Computed values

- Cs2Rb2AuI3 (Cmmm): WC theoretical bandgap 3.5 eV
- Ga5N3As2 (R3m, rhombohedral), at a pressure of 2.5 GPa: HISS theoretical bandgap 0.0 eV
- MoCu2 (P4/mmm): r2SCAN+SOC theoretical bandgap 0.0 eV
- Zr5MoN6 (P-6m2): MS-PBEl theoretical bandgap 0.0 eV
- Y2Sc2Se3S (Pm, monoclinic), biaxially strained by -2% in the (001) plane: HISS theoretical bandgap 0.0 eV
- CaSnF6 (P312, trigonal), at a pressure of 4 GPa: DD-RSH-CAM theoretical bandgap 12.6 eV
- HfN (P6_3/mmc, hexagonal): HSE06 theoretical bandgap 0.0 eV [experimental value: HfN (Fm-3m): band gap 0 eV (a metal, no gap)]
- half-Heusler MgNiSb: r2SCAN+rVV10 theoretical bandgap 0.0 eV
- D022 TaAl3, +2.25% shear deformation between [100] and [001]: OFR2 theoretical bandgap 0.0 eV [experimental value: unstrained TaAl3 (I4/mmm): band gap 0 eV (metallic, no gap)]
- LiCu2Rh3S6 (R-3, rhombohedral): PBEsol0 theoretical bandgap 1.9 eV
- Cs2Cd2SSe2 (C2/m): r2SCAN+SOC theoretical bandgap 1.8 eV
- Na2AgCl3 (Immm), -1% biaxial strain in the (001) plane: rMGGAC theoretical bandgap 3.4 eV
- ZnTe (F-43m), +2.25% shear strain between [001] and [110]: HSEsol theoretical bandgap 2.0 eV [experimental value: unstrained ZnTe (F-43m): band gap 2.39 eV (2 K)]
- VWCN (P3m1): r2SCAN+SOC theoretical bandgap 0.0 eV
- LaYIr4 (F-43m, cubic): HSE06 theoretical bandgap 0.0 eV
- ordered WS0.5Se1.5 (P3m1, trigonal): r2SCAN+rVV10 theoretical bandgap 1.1 eV